Calculated properties

Crystal & Space group & Case & Functional & Remark & Result & experiment \\
\hline
monoclinic Sc4Ga3BN8 & Pm, no. 6 & at 3 GPa & GLLB-SC & - & calculated band-gap energy 3.5 eV & - \\
tetragonal SrAgMnAs2 & I-4m2, no. 119 & - & SevenNet-0 (machine-learned potential) & - & elastic tensor component C44 9.32 GPa; ν (Hill average) 0.385; isotropic aggregate VP 3.563 km/s; polycrystalline transverse sound velocity 1.541 km/s; θD^el 182.7 K & - \\
orthorhombic MnFePd3Co3 & Amm2, no. 38 & - & PET-OMat-S (machine-learned potential) & - & minimum optical phonon frequency ω_min at the Γ point (imaginary modes negative) 80.99 1/cm & - \\
trigonal WMo3S6Se2 & P3m1, no. 156 & - & PET-OMat-S+D3(BJ) (machine-learned potential) & - & volume 18 Å³ per atom & - \\
O3-NaCrO2 & R-3m, no. 166 & - & GGA-PBEsol & not the ground state & largest local magnetic moment (spin contribution) 2.407 μB & - \\
trigonal ordered Mg0.5Zn0.5O & P3m1, no. 156 & +3% biaxial (0001) strain at constant perpendicular cell length & GW (G0W0@PBE) & - & calculated min. direct gap 3.299 eV & Mg0.5Zn0.5O (alloy, P63mc): band gap 4.5 eV (film) \\
rhombohedral Hf2ZrTiO8 & R3m, no. 160 & at 2 GPa & GGA-PBE & - & average electron effective mass 2.58 m_e & - \\
monoclinic InGaO3 & Cm, no. 8 & +3% biaxial (100) strain at constant perpendicular cell length & GGA-PBE & - & average electron effective mass 0.13 m_e & - \\
monoclinic Si2GeN4 & P21/m, no. 11 & - & GGA-PBE & - & shortest N–X distance (X in the first shell) 1.740 Å; distance from N to its farthest first-shell neighbor 1.866 Å & - \\
hexagonal LiCuH2 & P63/mmc, no. 194 & - & GGA-PBE & - & theoretical density 4.080 g/cm3; nearest-neighbor distance averaged over all atoms 1.948 Å; cell length a 2.697 Å; lattice constant c 9.370 Å; shortest distance between copper and a neighbouring atom 1.949 Å & - \\
monoclinic AgBiPI & Pm, no. 6 & at 1.5 GPa & GGA-PBE & - & volume 27 Å³ per atom & - \\
tetragonal Li2TaNbO6 & P4/m, no. 83 & - & MACE-MPA-0 (machine-learned potential) & - & formation enthalpy -2.7 eV per atom & - \\
trigonal GePbCSn & P3m1, no. 156 & - & GGA-PBEsol & - & volume 22 Å³ per atom & - \\
4H-SiC & P63mc & at 2 GPa & RPBE & - & volume 11 Å³ per atom & SiC (R3m) at ambient pressure: volume 10.33 Å³/atom (diffraction) \\
monoclinic SnSi2O6 & C2, no. 5 & - & PBE0 & - & calculated min. direct gap 6.010 eV & - \\
orthorhombic TiNb4VN6 & Pmm2, no. 25 & at 12 GPa & GGA-PBEsol & - & density of states within about 0.4 eV of the Fermi energy 0.504 states/eV per atom & - \\
hexagonal TaReS2Te2 & P-6m2, no. 187 & - & PET-OMat-S (machine-learned potential) & doubtful: it includes the strain energy of another functional's geometry & formation enthalpy -0.2 eV per atom & - \\
tetragonal Ba2ScTaO6 & P4/mmm, no. 123 & cell parameters taken from Ba2AlTaO6 & GGA-PBEsol & without LO-TO splitting & maximum zone-center phonon frequency (no LO-TO splitting) 861 1/cm & - \\
orthorhombic TiMoCoAl & Pmmm, no. 47 & +1.5% biaxial strain parallel to (010) & WC & - & density of states within about 0.2 eV of the Fermi energy 1.068 states/eV per atom; mean carrier speed at the Fermi energy 3.060 10⁵ m/s; energy difference ΔE with respect to the unstrained lattice 5.298 meV/atom; avg. in-plane stress (+ = tension) 4.279 GPa & - \\
tetragonal Ti3Al5 & P4/mmm, no. 123 & cell parameters taken from Mo3Al5 & GGA-PBEsol & - & density of states within about 0.2 eV of the Fermi energy 0.596 states/eV per atom & - \\
trigonal Ta2NbMoP4 & P3m1, no. 156 & +1.5% biaxial strain parallel to (0001) & WC & - & volume 16 Å³ per atom & - \\
rock-salt KF & - & - & PET-OMAD-S+D3(BJ) (machine-learned potential) & - & volume 18 Å³ per atom & volume 19.11 Å³/atom (diffraction) \\
cubic perovskite CsSnF3 & - & - & GGA-PBEsol & - & cell length a 4.716 Å; theoretical density 4.885 g/cm3; nearest-neighbor distance averaged over all atoms 2.554 Å & - \\
trigonal GaAl2N3 & P3m1, no. 156 & +3% strain along the [0001] axis, no transverse cell relaxation & r2SCAN+D3(BJ) & - & average electron effective mass 0.25 m_e & - \\